DFT results

Crystal, Space group, System, Method, Remark, Result, experiment
BaZnGe2Se6, P1, -, DFT-PBEsol, -, mass per unit volume 5.28 g/cc, -
RaCa5Bi4, P-3m1, -, hybrid DFT (HSE06), -, computed VBM–CBM gap 1.27 eV, -
MnPdTe2, P-3m1, -, DFT (r2SCAN), -, average volume per atom 22.6 Å3/atom, -
Tl2Cd2ICl5, Imm2, -, hybrid DFT (HSE06), -, computed lowest direct bandgap 2.92 eV, -
CsFeF3, C2/c, -, DFT (r2SCAN), -, formation energy from the elements -2.63 eV per atom, -
CsMnCl4, R-3, -, DFT-PBE, -, formation energy from the elements -1.40 eV per atom, -
Co2Ga2O5, C2/m, -, r2SCAN+U, -, mass per unit volume 6.04 g/cc; decomposition energy (negative if stable) 40 meV/atom, -
Na2GeVO5, P4/nmm, -, r2SCAN+U, -, current spin polarization P (maximized over direction) 0.0 %; largest altermagnetic splitting between spin-up and spin-down bands 0.00 eV; average AM spin splitting 0.000 eV, -
CsCoO2, I4122, -, r2SCAN+U fit to orders, -, magnon bandwidth from energy mapping 162 meV; Curie–Weiss temperature ΘCW from exchange parameters fitted to magnetic orderings -1431 K; spin-wave velocity vsw from exchange constants fitted to different magnetic orders 51.7 km/s, -
Ba3Gd2Sc2O9, R32, -, DFT (r2SCAN), -, magnetic moment per atom 0.00 μB per atom, -
Ni9O8(O2), P-3m1, -, r2SCAN+U, -, formation energy from the elements -1.15 eV per atom, -
Cu2PNS2, Cmc21, -, hybrid DFT (HSE06), -, computed VBM–CBM gap 2.29 eV, -
ScSbSe3, Pnma, -, r2SCAN+rVV10, -, compression modulus 34 GPa, -
Cs3OCl, R-3, gap: HSE06, the Bethe-Salpeter equation (on r2SCAN's bands), -, Bethe-Salpeter binding energy Eb of the first singlet exciton 0.679 eV; energy of the first bright exciton relative to the lowest singlet exciton 318 meV; total oscillator strength density of the lowest-lying bright exciton 0.20 per nm³; first bright exciton's oscillator strength in its most strongly absorbed polarisation 0.3 per nm³; E(S1) − E(T1) 25.7 meV, -
LuGaO3, P6_3/mmc, "gap: HSE06, wavelength: 589, thickness: 500", "an independent-particle absorption spectrum (r2SCAN, shifted to HSE06's gap)", -, Abbe number (νd) 44.2, -
delafossite AgNiO2, R-3m, -, DFT-PBE, -, formation energy from the elements -0.58 eV per atom, -
V2F5, C2/c, -, r2SCAN+rVV10, -, site magnetic moment (max.) 2.08 μ_B; magnetization 0.68 T; magnetic energy difference ΔE = E_other − EFM (lowest-energy other order) 4 meV per magnetic atom, -
Hf2NbCo3, P-3m1, -, DFT (r2SCAN), -, site magnetic moment (max.) 1.52 μ_B; magnetization 0.50 T; absolute value of the spin polarization at EF 68 %; magnetic energy difference ΔE = E_other − EFM (lowest-energy other order) 18.7 meV per magnetic atom, -
NiAs-type MnSe, -, -, r2SCAN+rVV10, -, magnetic moment per atom 0.00 μB per atom, -
O'3-NaNiO2, C2/m, -, r2SCAN+U, the magnetic order is undecided, site magnetic moment (max.) 0.97 μ_B; absolute value of the spin polarization at EF 0.0 %; magnetic energy difference ΔE = E_other − EFM (lowest-energy other order) -1 meV per magnetic atom, "ordered moment 1 μB (monoclinic Jahn-Teller distorted layered structure, powder, for Ni, neutron diffraction)"
AcPaO4, P4/mmm, -, DFT (r2SCAN), -, magnetic moment per atom 0.00 μB per atom, -
YTiCoSn, F-43m, -, DFT (r2SCAN), -, site magnetic moment (max.) 1.82 μ_B; magnetization 0.28 T; absolute value of the spin polarization at EF 73 %, -
Cs4Co3O8, P-4, -, r2SCAN+U, the magnetic order is undecided, site magnetic moment (max.) 2.86 μ_B; magnetization 0.00 T, -
HfNiBi, Pmma, -, DFT (r2SCAN), -, formation energy from the elements -0.39 eV per atom, -